rev-vdW-DF2 gives a sheet of α-SnSe (Pnma) (3 layers) an ionization potential (IP) of 4.53 eV. Experimentally, SnSe (orthorhombic (GeS-type, Pnma)) has an ionisation energy of 4.92 eV ((100) face, XPS secondary cut-off).
DFT-PBEsol predicts that the (001) surface of baddeleyite TiO2 (9.9 Å film) has an ionization potential (IP) of 7.69 eV. Experimentally, TiO2 (P42/mnm) has an ionisation energy of 7.36 eV (single crystal, (001) face, photoelectron spectroscopy).